Simulation summary

* CuO [P42/mmc], +4.5% biaxial strain in the (100) plane: LDA (VWN) average DOS within approximately ±0.2 eV of the Fermi level 0.571 states/eV per atom, average band velocity magnitude at EF 2.870 10⁵ m/s
* HfMo3CN3 [Amm2, no. 38]: HISS computed band gap Eg 0.0 eV
* Ta5TiN6 [Imm2, no. 44]: GGA-PBEsol electron-phonon resistivity at 300 K 17 uOhm cm
* K3In2Br5 [I4/mmm, no. 139]: CAM-B3LYP bulk modulus B 15 GPa
* Al2CO [P-4m2, no. 115]: HSE computed direct band gap 2.333 eV
* BaTiF6 [Fm-3m, no. 225]: r²SCAN atomic volume 22 Å^3/atom
* GaGe [P4/nmm, no. 129], at the lattice parameters of SnGe: optB88-vdW (remark: doubtful) average DOS within approximately ±0.2 eV of the Fermi level 0.459 states/eV per atom, average band velocity magnitude at EF 9.144 10⁵ m/s
* MnGeO3 [Pmma, no. 51]: rVV10 (remark: not the ground state) atomic volume 13 Å^3/atom [experimental value: MnGeO3 (Pbca): volume 12.20 Å³/atom (diffraction)]
* W2Cr3Fe [Amm2, no. 38], at the lattice parameters of W2Cr3Mo: r²SCAN (remark: doubtful) net magnetization 0.5 μ_B/atom
* LaPdInGa2 [I-4m2, no. 119]: r²SCAN+SOC average DOS within approximately ±0.2 eV of the Fermi level 0.402 states/eV per atom
* BeCdZnS3 [Cm, no. 8]: r²SCAN computed direct band gap 2.688 eV
* Sc2SbBi [P63/mmc, no. 194], +1.5% (0001) biaxial strain: BEEF-vdW average DOS within approximately ±0.2 eV of the Fermi level 0.234 states/eV per atom, E(ε) − E(0) 3.268 meV atom⁻¹, avg. in-plane stress (+ = tension) 1.254 GPa
* BaCu2InS4 [I-42m]: r²SCAN average DOS within approximately ±0.2 eV of the Fermi level 0.417 states/eV per atom
* MgS [F-43m, no. 216]: r²SCAN orientation-averaged phonon thermal conductivity at 300 K 44.11 W/(m·K), Tr(κL)/3 at 300 K with zero isotopic mass variance 46.83 W/(m·K)
* Sc5AlN6 [P2/m, no. 10]: optPBE-vdW computed direct band gap 0.252 eV
* CaAg2SiSTe3 [Cm, no. 8]: GGA-PBEsol frequency of the lowest Γ-point optical mode (negative values denote imaginary frequencies) 16.48 cm^-1